With MACE-MPA-0+D3(BJ) (machine-learned potential), we obtain for a Ta-on-Cu substitution (Ta_Cu) in stannite Cu2CdSnTe4 (1-in-8 replacement) a substitution energy E_sub of 2.1 eV.
Calculations on the (11-20) surface of Sc4Au2AgGa (R-3m) (4.7 Å film) with r2SCAN yield a surface formation energy of 1.2 J/m2.
Calculations on ordered Ba0.75Sr0.25Mg2 (P3m1, No. 156) with SCAN yield a DOS within ~0.4 eV of EF of 0.766 states/eV per atom.
With PBEsol+DMFT, we obtain for BaCa3Co2Na2N2 (Fmmm, No. 69) a maximum dynamically screened moment of a d shell in the paramagnetic state of 0.281 μB, a largest instantaneous d-shell moment m_inst of 1.455 μB and a mass enhancement factor of 1.306.
Calculations on Cd3ZnHgSeTe4 (Pm) with B1WC (remark: doubtful: it includes the strain energy of another functional's geometry) yield an E_mix (ref. Cd3Hg2SeTe4 and Cd3Zn2SeTe4, both R3m) of -2.075 meV atom⁻¹.
Calculations on a Cr-on-Sn substitution (Cr_Sn) in Sr2SnO4 (P4_2/ncm, No. 138) (1-in-4 replacement) with vdW-DF2 yield a calculated widest DOS gap near the Fermi level EF of 1.236 eV and a calculated highest occupied to lowest unoccupied eigenvalue gap of 0.000 eV. Experiment gives undoped Sr2SnO4 (Cmce) an optical gap of 4.6 eV (roughly, at an unstated temperature, by optical absorption).
Calculations on HfGeO4 (I4_1/amd, No. 141) with r2SCAN yield a lattice parameter a of 6.671 Å and a lattice parameter c of 6.258 Å.
With BEEF-vdW, we obtain for the (110) surface of ScHfIrCo (F-43m) (4.5 Å film) (remark: doubtful: it includes the strain energy of another functional's geometry) a surface formation energy of 1.7 J/m2.
Calculations on Zn3SnSe4 (I-42m, No. 121) with r2SCAN yield a calculated bandgap of 0.8 eV.
With HSE06, we obtain for Fe5Ir (Cmmm) a DOS within ~0.2 eV of EF of 0.397 states/eV per atom, a spin polarization around the Fermi energy of -48.23 % and a largest local spin magnetic moment μ_spin of 3.131 μB.
Calculations on NbGa (I41/amd) with PBEsol yield a DOS within ~0.2 eV of EF of 0.290 states/eV per atom, a Hill shear modulus of 81.92 GPa, a VRH Young's modulus of 211.9 GPa, an elastic modulus C11 of 256.1 GPa, an elastic modulus C12 of 147.9 GPa and an elastic modulus C13 of 104.5 GPa.
With LDA, we obtain for an I-on-Se substitution (I_Se) (site 1 of 2) in ordered ZnSe0.5Te0.5 (P1, No. 1) (1-in-8 replacement) a calculated widest DOS gap near the Fermi level EF of 0.879 eV and a calculated highest occupied to lowest unoccupied eigenvalue gap of 0.000 eV. When undoped ZnSe0.5Te0.5 (alloy, F-43m) is measured, the band gap is 2.3 eV.